{"compound": "GaAl3N4", "space_group": "Pm", "system": "-1% uniaxial strain along [100]", "experiment": "Al0.75Ga0.25N (alloy, wurtzite, P63mc): band gap = 5.25 eV (film, 300 K, deep-UV photoluminescence)", "method": "PBE0@PBE", "calculated smallest direct gap [eV]": 5.374}
{"compound": "alpha-cadmium sulfate", "system": "-4.5% [001] uniaxial strain, lateral dimensions fixed", "method": "PBE0@PBE", "calculated smallest direct gap [eV]": 6.104}